First-principles data

Calculations on ordered Cd0.5Hg0.5S (Pmm2) with DFT (PBE) yield an atomic volume of 26.6 Å^3/atom. With GFN1-xTB (tight binding), we obtain for Al2GaP3 (Cc) (-1.5% biaxial strain in the (001) plane) an atomic volume of 21.3 Å^3/atom. With revPBE+D3(BJ), we obtain for K4ZnPAs (R3m) an atomic volume of 34.5 Å^3/atom. Measurements on NaTiS2 (R-3m) find a volume of 17.87 Å³/atom (diffraction). Calculations on O3-type NaTiS2 with optB88-vdW yield an atomic volume of 18.3 Å^3/atom. With PBE+D3(BJ), we obtain for HfSSe (P21/m) an atomic volume of 23.0 Å^3/atom. With DFT-LDA, we obtain for ordered In0.5Ga0.5As0.75Sb0.25 (Cm) an atomic volume of 26.2 Å^3/atom. With DFT (PBEsol), we obtain for Sn3N4 (P31c) an atomic volume of 16.9 Å^3/atom. Calculations on TaVN2 (P-6) with PET-OMAD-S (machine-learned potential) yield an atomic volume of 10.3 Å^3/atom. With DFT (PBEsol), we obtain for Nb2PbS (Imm2) an atomic volume of 18.9 Å^3/atom. Calculations on ordered Sn0.1Si0.4Ge0.5 (Cm) (-1% uniaxial strain along [001]) with r2SCAN meta-GGA yield an atomic volume of 22.4 Å^3/atom. Calculations on Zr2Nb3C2N3 (R3m) (at 6 GPa) with DFT (PBEsol) yield an atomic volume of 11.0 Å^3/atom. Experimentally, SiC (P63mc) has a volume of 10.36 Å³/atom (6-layer polytype, diffraction). Calculations on 6H-SiC (P63mc) (started as P63mc (form 1)) with GFN1-xTB (tight binding) yield an atomic volume of 11.3 Å^3/atom. Calculations on MnCoPtNi (Imma) (-1% biaxial strain in the (001) plane) with MACE-MPA-0 (machine-learned potential) yield an atomic volume of 12.8 Å^3/atom. As measured, unstrained CoSbS (Pmn21) has a volume of 17.15 Å³/atom (diffraction). Calculations on costibite CoSbS (Pmn21) (-3% biaxial strain in the (100) plane) with DFT (PBEsol) yield an atomic volume of 15.8 Å^3/atom. With DFT (PBEsol), we obtain for V2GeSi3 (C2) an atomic volume of 13.0 Å^3/atom. Calculations on Pb3HfNb2O9 (Cmmm) with r2SCAN meta-GGA yield an atomic volume of 13.6 Å^3/atom.